Calculated properties

Calculations on GaAlBAs3 (space group Imm2) with PBEsol+D3(BJ)-ATM (remark: doubtful) yield a mean clamped-ion dielectric constant of 12.00 and an isotropically averaged refractive index n(λ → ∞) of 3.464.

With r2SCAN, we obtain for BeS3SeZn3 (space group Pmm2) a mean clamped-ion dielectric constant of 5.516 and an isotropically averaged refractive index n(λ → ∞) of 2.349.

Calculations on SeTe5Zn6 (space group P3m1) with PBEsol (remark: doubtful) yield a mean clamped-ion dielectric constant of 8.672, a lattice thermal conductivity at 300 K, averaged over x, y and z of 9.428 W m⁻¹ K⁻¹, a basal-plane (⊥ c) lattice thermal conductivity at T = 300 K of 10.09 W m⁻¹ K⁻¹, a c-axis component of the lattice thermal conductivity tensor at 300 K of 8.109 W m⁻¹ K⁻¹, an average lattice thermal conductivity of the isotopically pure crystal at 300 K of 9.742 W m⁻¹ K⁻¹ and an isotropically averaged refractive index n(λ → ∞) of 2.945.

With LDA, we obtain for sodium azide (NaN3) (space group I4/mcm) a mean clamped-ion dielectric constant of 2.875, an isotropically averaged refractive index n(λ → ∞) of 1.696 and a double refraction (n_e − n_o) of -0.317. In experiments on NaN3 (R-3m), the electronic permittivity is 2.2, the refractive index is 1.52 (along c) and the size of the birefringence is 0.36 (at 589 nm).

With EV93, we obtain for AgC3FLa2O9 (space group P-6m2) a mean clamped-ion dielectric constant of 3.346, an isotropically averaged refractive index n(λ → ∞) of 1.829 and a double refraction (n_e − n_o) of -0.210.

Calculations on Br2FrK (space group R-3m) with PBEsol yield a mean clamped-ion dielectric constant of 2.736, an isotropically averaged refractive index n(λ → ∞) of 1.654 and a double refraction (n_e − n_o) of 0.013.

Calculations on BeCaP2Sr (space group Cmc2_1) with PBEsol (remark: doubtful) yield a mean clamped-ion dielectric constant of 9.460, a lattice thermal conductivity at 300 K, averaged over x, y and z of 3.021 W m⁻¹ K⁻¹, an average lattice thermal conductivity of the isotopically pure crystal at 300 K of 3.032 W m⁻¹ K⁻¹ and an isotropically averaged refractive index n(λ → ∞) of 3.076.

With PBEsol+D3(BJ), we obtain for ordered CdSe0.5S0.5 (space group Cmmm) (remark: doubtful) a mean clamped-ion dielectric constant of 6.755 and an isotropically averaged refractive index n(λ → ∞) of 2.599. In experiments on CdSe0.5S0.5 (alloy, P63mc), the refractive index is 2.35 (film, transmission).

Calculations on LiTiPdTl (space group F-43m) with PBEsol (remark: doubtful) yield a mean clamped-ion dielectric constant of 26.33, a lattice thermal conductivity at 300 K, averaged over x, y and z of 6.041 W m⁻¹ K⁻¹, an average lattice thermal conductivity of the isotopically pure crystal at 300 K of 6.146 W m⁻¹ K⁻¹ and an isotropically averaged refractive index n(λ → ∞) of 5.132.

Calculations on MoN6W2 (space group C222) (at 0.5 GPa) with HLE16 (remark: doubtful) yield a mean clamped-ion dielectric constant of 14.75 and an isotropically averaged refractive index n(λ → ∞) of 3.840.

Calculations on AsPPdRb2 (space group P2_1/m) (+2.4% biaxial strain in the (001) plane, other dimensions held) with PBEsol (remark: doubtful) yield a mean clamped-ion dielectric constant of 7.290 and an isotropically averaged refractive index n(λ → ∞) of 2.700.

Calculations on GaO3Si (space group P-31m) with r2SCAN yield a mean clamped-ion dielectric constant of 3.303, an isotropically averaged refractive index n(λ → ∞) of 1.817 and a double refraction (n_e − n_o) of 0.068.